Calculated properties

compound & space group & case & theory & result & experiment \\
\hline
(110) RuFe2Ni surface & #123 & film 8.4 angstroms in thickness & DFT-PBEsol & calculated VBM–CBM gap 0.00 eV & - \\
rock-salt RbCl & #225 & - & DFT-PBE & mean atomic volume 37.6 Å³/atom & volume 35.60 Å³/atom (diffraction) \\